Computed values

At the PET-OMat-S (machine-learned potential) level, Bi1 Ca1 Na1 [F-43m] (remark: without LO-TO splitting) shows an ω_max(Γ) of 153 1/cm.
At the SevenNet-0 (machine-learned potential) level, ScAuAg2 [P4mm] (remark: without LO-TO splitting) shows an ω_max(Γ) of 197 1/cm.
At the r2SCAN level, Mg1 Pb3 Sn2 Te6 [P3m1] shows a calculated density of 6.997 g/cm3, a ⟨dNN⟩ of 3.168 Å, a lattice constant a of 4.510 Å, a lattice constant c of 22.22 Å and a mean distance between the tellurium site and the 6 closest atoms of 3.197 Å.
According to r2SCAN, Hf1 N2 O1 Ti1 [I4mm] (remark: doubtful) has a harmonic mean of the directional hole effective masses of 0.554 m0.
At the PBEsol level, Nb1 O4 Sc1 [I4_1/a] (same cell size and shape as LuNbO4) shows a calculated band gap of 3.3 eV. Measurements on unstrained Nb1 O4 Sc1 (monoclinic wolframite-type, P2/c) find a band gap of 4.8 eV (powder, UV-vis diffuse reflectance).
At the SevenNet-l3i5 (machine-learned potential) level, C1 Ge4 Si1 [Cm] (remark: doubtful: it relaxed to a cell whose proportions differ from the given one's by over 8%) shows a bulk modulus B of 68 GPa.
According to r²SCAN+SOC, Cd2 Hg1 S3 Se1 Zn1 [Pm] has a mean atomic volume of 25 Å^3/atom.
At the PBEsol level, Mg1 Si4 [I4/m] shows a ρλ figure of merit for c-axis transport of 6.004 10⁻¹⁶ Ω m².
According to PET-OMAD-S (machine-learned potential), chalcopyrite-type ZnSnSb2 (+3.6% equibiaxial strain in (001), other strain components zero) (remark: without LO-TO splitting) has an ω_max(Γ) of 178 1/cm.
At the GFN1-xTB (tight binding) level, SbGeSi6 [R3] shows an electronic DOS in a window of about ±0.2 eV centered on the Fermi energy of 0.352 states/eV per atom.
According to r2SCAN, MnPdNi2 [P4/mmm] (remark: without LO-TO splitting) has an ω_max(Γ) of 268 1/cm.
According to HISS, Br1 Cl2 K1 [R-3m] (same cell size and shape as RbBrCl2) has a calculated direct band gap of 4.699 eV.
At the PBEsol level, F4 O2 Os1 Rb2 [C2/m] (shear strain of +1.5% between the [010] and [100] directions) (remark: without LO-TO splitting) shows an ω_max(Γ) of 934 1/cm.
At the r2SCAN level, As5 Ga6 In1 Sb2 [Imm2] shows a lowest zone-centre optic mode frequency (negative when imaginary) of 34.97 1/cm.
At the HSE06 level, Li5 P1 S1 [P4/mmm] shows a calculated band gap of 2.1 eV.
According to PBEsol, La1 Rh2 Zn3 [P6/mmm] has an electronic DOS in a window of about ±0.4 eV centered on the Fermi energy of 0.563 states/eV per atom.